Simulation summary

La$_{2}$BeO$_{4}$ (space group Pnma) by DD-r2SCANH with spin-orbit coupling → calculated band gap 6.32 eV
RbFeS2 (space group Immm) by HSE06 → calculated band gap 2.42 eV
HgBr (mercury(I) bromide) (space group I4/mmm) by HSE06 → calculated band gap 2.89 eV
Ti$_{2}$O$_{3}$F$_{2}$·4H$_{2}$O (space group C2/m) by r2SCAN+rVV10 → calculated band gap 3.28 eV
rock-salt cesium hydride by HSE06 → calculated band gap 3.27 eV; vs experiment: band gap 4.4 eV (at zero pressure)
Ba$_{2}$ZnTeO$_{6}$ (space group R$\bar{3}$m) by DD-r2SCANH with spin-orbit coupling → calculated band gap 5.14 eV; vs experiment: band gap 3.52 eV (12-layer polytype, powder, UV-visible absorption)
ceria (cerium(IV) oxide) (space group Fm$\bar{3}$m) by r2SCAN+rVV10 → calculated band gap 2.22 eV; vs experiment: band gap 3.2 eV (approximate value)
KTlSe (space group P4/nmm) by HSE06 → calculated band gap 2.25 eV
LiMnP (space group P4/nmm) by HSE06 → calculated band gap 1.37 eV
Tl2Te3 (space group Cc) by HSE06 → calculated band gap 0.73 eV; vs experiment: Tl2Te3 (C2/c): band gap 0.68 eV
YGaGeO$_{5}$ (space group Pbam) by DD-RSH-CAM with spin-orbit coupling → calculated band gap 6.71 eV
SbCOI$_{3}$ (space group P4mm) by r2SCAN+D4 → calculated band gap 0.33 eV
TlNdTe$_{2}$ (space group R$\bar{3}$m) by HSE06 (remark: 4f levels left out) → calculated band gap 0.96 eV
Li2Ge3ON4 (space group Cm) by HSE06 → calculated band gap 3.14 eV
RbInSiO$_{4}$ (space group Pna2$_{1}$) by HSE06 → calculated band gap 4.74 eV
3R beta-copper thiocyanate (space group R3m) by r2SCAN+D4 → calculated band gap 2.33 eV; vs experiment: optical gap 3.6 eV (β, p-type, absorption edge at 345 nm, diffuse reflectance)
Ba$_{3}$Ag$_{2}$ (space group I4/mmm) by r2SCAN → calculated band gap 0.00 eV
TlCu$_{3}$Se$_{2}$ (space group C2/m) by r2SCAN → calculated band gap 0.28 eV
Tl$_{2}$Ac$_{2}$CdSe$_{5}$ (space group P3m1) by HSE06 → calculated band gap 1.76 eV
RbNaS (space group P4/nmm) by HSE06 → calculated band gap 3.46 eV
SrCd$_{2}$In (space group I4/mcm) by r2SCAN → calculated band gap 0.00 eV
Cs$_{2}$NaAsF$_{6}$ (space group Fm$\bar{3}$m) by r2SCAN → calculated band gap 5.04 eV
brucite-type zinc(II) hydroxide by rev-vdW-DF2 → calculated band gap 2.44 eV
HfOsSi (space group P$\bar{6}$2m) by rev-vdW-DF2 → calculated band gap 0.00 eV
Na2RhH3 (space group Immm) by r2SCAN → calculated band gap 0.00 eV
Sn$_{4}$Se$_{3}$I$_{2}$ (space group P$\bar{3}$m1) by HSE06 → calculated band gap 0.39 eV
InSn$_{2}$Cl$_{5}$ (space group P2$_{1}$/c) by HSE06 → calculated band gap 3.27 eV
HgIn$_{2}$Se$_{4}$ (mercury indium selenide) (space group I$\bar{4}$) by DD-RSH-CAM with spin-orbit coupling → calculated band gap 1.66 eV; vs experiment: band gap 1.58 eV (experimental column of Table 2)
AcMgGeH (space group P$\bar{6}$m2) by an optimally tuned hybrid with spin-orbit coupling → calculated band gap 0.92 eV
LiBaTeF (space group P4/nmm) by HSE06 → calculated band gap 3.39 eV
BaGe$_{3}$Te$_{4}$ (space group R$\bar{3}$m) by HSE06 → calculated band gap 1.24 eV
GaAlCl$_{4}$ (gallium(I) tetrachloroaluminate) (space group Pnma) by HSE06 → calculated band gap 5.20 eV